{"formula": "CdSiTe3", "sg": "I-42d, no. 122", "xc": "G₀W₀@r²SCAN (with r²SCAN's spin-orbit coupling added)", "calculated Eg^dir (G0W0+SOC) [eV]": 2.15, "lowest direct bandgap relative to the fundamental bandgap (one-shot GW with spin-orbit interaction) [eV]": 0.01}
{"formula": "ZrZnK2Se3S", "sg": "Cm, no. 8", "xc": "DFT-r2SCAN", "electronic part of the relative permittivity at the r²SCAN level": 5.98}
{"formula": "perovskite-type YRh3B", "sg": "Pm-3m", "lab value": "volume = 14.44 Å³/atom (diffraction)", "xc": "DFT-PBEsol", "average volume per atom [A^3/atom]": 14}
{"formula": "YCa2NaO4", "sg": "I4_1/amd, no. 141", "xc": "DFT-HSE06", "calculated smallest direct gap [eV]": 5.48}
{"formula": "rock-salt LaAs", "sg": "Fm-3m", "lab value": "volume = 28.72 Å³/atom (diffraction)", "xc": "r²SCAN+rVV10", "average volume per atom [A^3/atom]": 29}
{"formula": "Sc2PN", "sg": "P6_3/mmc, no. 194", "xc": "DFT-r2SCAN", "calculated Eg [eV]": 0.0}
{"formula": "CuDyBaTe3", "sg": "Cmcm, no. 63", "xc": "r²SCAN+rVV10", "remark": "4f moments left out", "net magnetization [μB per atom]": 0.0}
{"formula": "AlLi5F8", "sg": "P4_332, no. 212", "xc": "DFT-r2SCAN", "shear modulus μ [GPa]": 31, "tensile modulus [GPa]": 81}
{"formula": "AuZn3LuO5", "sg": "R3m, no. 160", "xc": "DFT-r2SCAN", "enthalpy of formation [eV atom⁻¹]": -1.9}
{"formula": "Pd4LaBaGeSi3", "sg": "P4/nmm, no. 129", "xc": "DFT-r2SCAN", "average volume per atom [A^3/atom]": 20}
{"formula": "tausonite (TiSrO3)", "case": "(110) surface", "lab value": "TiSrO3 (cubic perovskite, Pm-3m): ionisation energy = 7.5 eV ((001) face, photoelectron spectroscopy)", "xc": "DFT-r2SCAN", "ionisation energy [eV]": 6.3}
{"formula": "TcPbO3", "sg": "Cmc2_1, no. 36", "xc": "DFT-r2SCAN", "ρ [g/cm³]": 8.51, "cohesive energy [eV atom⁻¹]": 4.99}
{"formula": "Ta5B2C4", "sg": "P6_3/mmc, no. 194", "xc": "DFT-r2SCAN", "γ (most stable face and termination, C-rich limit) [J/m²]": 2.34, "Φ (lowest-energy face, lowest-energy termination, C-rich limit) [eV]": 3.93}
{"formula": "LiLa3CdO6", "sg": "R-3c", "xc": "r²SCAN0", "net magnetization [μB per atom]": 0.0}
{"formula": "CuNiSc4S8", "sg": "F-43m", "case": "(111) surface", "xc": "DFT-r2SCAN", "surface energy γ [J/m²]": 0.7}
{"formula": "AlAg5", "sg": "P-62m, no. 189", "case": "(0001) surface", "xc": "the study of adsorption in HSE06+D4 (starting from r²SCAN's structures)", "remark": "on one of two sides that nearly tie", "ΔE_ads(CO) at the HSE06-D4 level [eV]": -0.43, "hydrogen adsorption energy minus CO adsorption energy from HSE06 with the D4 dispersion correction [eV]": 0.18}
{"formula": "MgSi2B12", "sg": "Pnma, no. 62", "xc": "DFT-r2SCAN", "ρ [g/cm³]": 2.48, "energy above the convex hull of competing phases [meV per atom]": -29, "cohesive energy [eV atom⁻¹]": 5.82}
{"formula": "Tl3Pd5", "sg": "Pbcm, no. 57", "case": "(120) surface", "xc": "DFT-r2SCAN", "surface energy γ [J/m²]": 0.9}
{"formula": "BiAu2SrSb", "sg": "P2_1/m, no. 11", "xc": "r²SCAN+rVV10", "ρ [g/cm³]": 10.24, "energy above the convex hull of competing phases [meV per atom]": 43, "cohesive energy [eV atom⁻¹]": 3.54, "D(EF) [per eV per atom]": 0.22}
{"formula": "Sr3As2S6", "sg": "R3c", "xc": "optB86b-vdW", "net magnetization [μB per atom]": 0.0}
{"formula": "GaLi3GeSe5", "sg": "Cc, no. 9", "xc": "r²SCAN+rVV10", "average volume per atom [A^3/atom]": 23}
{"formula": "Y5N4F2", "sg": "P-3m1, no. 164", "xc": "r²SCAN+rVV10", "Wulff-averaged surface energy [J/m²]": 0.74, "Wulff area ratio A_{hkl}/A_total for the dominant form [%]": 62, "degree of flatness of the equilibrium particle shape": 3.72, "Wulff shape elongation": 1, "equilibrium crystal shape (ECS) sphericity Ψ": 0.66, "formation energy ΔEf for a 5 nm crystallite [eV atom⁻¹]": -2.463}
{"formula": "Li15CuNi4(PO4)8", "sg": "P1", "xc": "r²SCAN+U", "enthalpy of formation [eV atom⁻¹]": -2.4}
{"formula": "Bi2Se", "sg": "P-3m1, no. 164", "xc": "r²SCAN+rVV10", "incompressibility [GPa]": 34}